DFT results

## CdHg3S3Te [R3m]
Stillinger-Weber (force field) results
G_H: 23.70 GPa
modulus of elasticity (Hill average): 62.73 GPa
second-order elastic constant C11: 93.01 GPa
second-order elastic constant C12: 42.67 GPa
second-order elastic constant C13: 40.79 GPa
second-order elastic constant C33: 98.76 GPa

## SnPdSb2 [Cmmm]
PET-MAD-S 1.6 (machine-learned potential) results
min. optical phonon freq. at Γ (imag. as negative): 33.40 1/cm

## Nb2Ru [P-3m1], on the lattice of Hf2Ru
HSE06 results
min. optical phonon freq. at Γ (imag. as negative): 119.3 1/cm

## InAgTi4N2 [P-6m2]
PBEsol results
remark: without LO-TO splitting
highest phonon wavenumber at q = 0 (without LO–TO splitting): 607 1/cm

## LaPbO2Br [I4mm], +2% biaxial strain in the (001) plane, other dimensions held
PBEsol results
static dielectric constant κ: 22.5

## Mg2CdRbCsO4 [Cm]
r2SCAN results
Mg-site bond length averaged over the 4 nearest neighbours: 1.989 Å

## Cd2N2SeS5 [P1]
r2SCAN+D3(BJ) results
average distance between each S atom and its closest neighbour: 1.696 Å

## Rb2TeO4 [I4/mmm]
RS-DDH results
theoretical band gap E_g: 3.99 eV

## YAlO3 [P21/m]
PBEsol results
Debye temperature (elastic): 541.0 K

## MgSrSe2 [R-3m], (0001) in-plane biaxial strain of +1%
LDA results
theoretical direct band gap: 2.165 eV

## Ti2NbZn [Fm-3m]
LDA results
E_f: -0.08 eV per atom

## Zn3BeTe4 [P-43m], under biaxial strain of +1.5% in the (111) plane, other dimensions fixed
PBEsol results
total energy per atom referenced to zero strain: 4.353 meV per atom
average in-plane stress (tensile positive): 1.812 GPa

## TiSn3S7Te [P3m1]
rVV10 results
min. optical phonon freq. at Γ (imag. as negative): 18.26 1/cm

## C5H3ClN2O2 [P1], at 6 GPa
vdW-DF3-opt1 results
average volume per atom: 9.0 A^3/atom
measured: C5H3ClN2O2 (P1) at ambient pressure: volume 11.50 Å³/atom (100 K, diffraction)

## MoHfN2 [P-6m2]
r2SCAN results
theoretical band gap E_g: 0.00 eV

## Cs3AgF4 [Immm]
vdW-DF3-opt2 results
E_f: -2.38 eV per atom

## Sn2CuAuPd4 [Amm2]
PBEsol results
B_0: 164 GPa

## AgTeF6 [Fm-3m]
PBEsol+D3 results
remark: doubtful: it includes the strain energy of another functional's geometry
E_f: -1.76 eV per atom

## In2GaAsSb2 [P-4m2], at 6 GPa
PET-MAD-S 1.6 (machine-learned potential) results
min. optical phonon freq. at Γ (imag. as negative): 27.59 1/cm

## TaS2 [R-3m], -2.4% uniaxial strain parallel to [1-100]
r2SCAN+D3(BJ) results
average volume per atom: 19.4 A^3/atom
measured: unstrained TaS2 (Fmm2): volume 35.06 Å³/atom (diffraction)

## InGa5BAs7 [R3m], -1.5% uniaxial strain along [0001]
HISS results
average volume per atom: 21.7 A^3/atom

## Ti2Pt2Cu2InAl [P-4m2]
rVV10 results
density of states N(E) averaged over approximately E_F ± 0.2 eV: 0.480 states/eV per atom

## Si3GeC6 [Cm]
MACE-MPA-0 (machine-learned potential) results
remark: doubtful: it relaxed to a cell whose proportions differ from the given one's by over 8%
G_H: 72.13 GPa
modulus of elasticity (Hill average): 190.0 GPa
maximum zone-centre phonon frequency ω_max of the modelled cell: 761.1 1/cm
polycrystalline Poisson's ratio ν (Hill average): 0.317
calculated Vickers hardness (empirical relation): 10.89 GPa
aggregate compressional wave velocity V_P: 8.407 km s⁻¹

## HfWTi2Si4 [Pm]
r2SCAN+SOC results
average volume per atom: 15.0 A^3/atom

## Pd2MoZr3Si3 [Amm2]
PET-OMat-S (machine-learned potential) results
B_0: 158 GPa

## Bi2STeCl2 [P3m1], -1% uniaxial strain parallel to [0001]
HSE06+D3 results
remark: without LO-TO splitting
highest phonon wavenumber at q = 0 (without LO–TO splitting): 252 1/cm

## Sc2Y2Se3S [Pm], (001) in-plane biaxial strain of -3%
mBEEF results
density of states N(E) averaged over approximately E_F ± 0.2 eV: 0.259 states/eV per atom
total energy per atom referenced to zero strain: 17.86 meV per atom
average in-plane stress (tensile positive): -4.133 GPa

## Al3GaN4 [R3m], pressurized to 12 GPa
MS2 results
theoretical band gap E_g: 3.18 eV
measured: Al0.75Ga0.25N (alloy, wurtzite, P63mc): band gap 5.25 eV (film, 300 K, deep-UV photoluminescence)

## PbCdF6 [R-3]
PBEsol results
E_f: -1.85 eV per atom

## 3R-AlCuO2, -0.8% uniaxial strain parallel to [11-20]
PET-OMat-S (machine-learned potential) results
average volume per atom: 10.1 A^3/atom
measured: unstrained AlCuO2 (R-3m): volume 10.04 Å³/atom (diffraction)

## Al2ZnTi3 [Cmmm]
r2SCAN results
density of states N(E) averaged over approximately E_F ± 0.2 eV: 0.860 states/eV per atom
Drude plasma energy ħω_p averaged over directions: 4.200 eV
direction-averaged ρλ: 10.73 10⁻¹⁶ Ω m²

## SnBaSSe [Pmm2]
PET-OMat-S (machine-learned potential) results
min. optical phonon freq. at Γ (imag. as negative): -83.75 1/cm